InBSb2 (P3m1, #156) by GGA-PBEsol => lowest zone-center optical phonon frequency (negative if imaginary) 25.59 cm-1
CoRu (Cmcm, #63) by PET-OMat-S (machine-learned potential) => lowest zone-center optical phonon frequency (negative if imaginary) 136.9 cm-1
HfTi3Nb2N6 (P3m1) by r²SCAN => volume per atom 10.3 A^3/atom
silica (SiO2) (Ima2, #46), +1.5% strain applied along the [100] axis by GGA-PBEsol => volume per atom 18.2 A^3/atom; vs lab value: unstrained SiO2 (P3221): volume 13.03 Å³/atom (diffraction)
tetragonal SiS2 (I-42d), on the lattice of GeS2 by HSE => theoretical energy gap 3.97 eV
SiGe3O8 (Immm, #71), -2% (001) biaxial strain by PET-OMat-S (machine-learned potential) => volume per atom 9.0 A^3/atom
3C-silicon carbide by MEAM (force field) => E − E(R3m) -4.48 meV atom⁻¹
epsilon-iron by GGA-PBE (remark: doubtful) => volume per atom 10.2 A^3/atom; vs lab value: Fe (Im-3m): volume 11.77 Å³/atom (300 K, diffraction)